| formula | space group | case | theory | remark | computed energy band gap [eV] | measured |
|---|---|---|---|---|---|---|
| TiO2 | Pna21 | -1% uniaxial strain along [010] | PBEsol | - | 3.32 | unstrained TiO2 (phase not stated): band gap 3.2 eV (pure) |
| Au$_2$ZnSiSe$_2$S$_2$ | C2 | - | optPBE-vdW | doubtful: this method may have relaxed the cell to another structure than the given one | 1.40 | - |
| Rb$_2$BiSbO$_4$ | C2 | -3% uniaxial strain along [100] | r²SCAN | - | 2.42 | - |
| Lu2RhNi | P4/mmm | - | HSE06 | - | 0.00 | - |
| double perovskite Ba$_2$ScSbO$_6$ | - | +2.25% biaxial strain in the (001) plane | HSE06 | - | 4.97 | unstrained Ba2ScSbO6 (Fm-3m): band gap 4.2 eV (powder, diffuse reflectance) |
| KTlO2 | P63/mmc | - | AM05 | - | 1.03 | - |
| PtAlSi | F$\bar{4}$3m | on the lattice of PtGaSi | r²SCAN | - | 0.00 | - |
| Au$_4$Se$_4$IBr$_3$ | P1 | - | DD-PBE0 | - | 1.03 | - |